Simulation summary

Li7O3 (space group P-3m1) by r2SCAN -> average volume per atom 9.6 A^3/atom
Zn₂Sr₂SiN₄ (space group C2/c, no. 15) by r2SCAN -> average volume per atom 14.0 A^3/atom
RhLa (space group P6₃/mmc, no. 194) by r2SCAN -> average volume per atom 24.9 A^3/atom
ZnK₂Si (space group Cmcm, no. 63) by r2SCAN -> average volume per atom 30.5 A^3/atom
Sm16AsS15 (space group P4/mmm) by r2SCAN -> average volume per atom 22.9 A^3/atom
TaTiTbN₄ (space group Pnma, no. 62) by r2SCAN -> average volume per atom 11.5 A^3/atom
FeMn₃Sc₂ (space group P6₃/mmc, no. 194) by PBEsol -> average volume per atom 13.3 A^3/atom
CrGaMnCoN₄ (space group P3m1, no. 156) by r2SCAN -> average volume per atom 9.9 A^3/atom
Y₂MoO₇ (space group P2₁/c, no. 14), spin polarisation off by r2SCAN+rVV10 -> average volume per atom 12.1 A^3/atom
β-wolfram by r2SCAN -> average volume per atom 16.1 A^3/atom; vs expt.: volume = 16.42 Å³/atom (diffraction)
U4Co3Ni (space group R3) by r2SCAN -> average volume per atom 15.5 A^3/atom
La3Rh2Pt (space group Cmcm) by r2SCAN -> average volume per atom 24.2 A^3/atom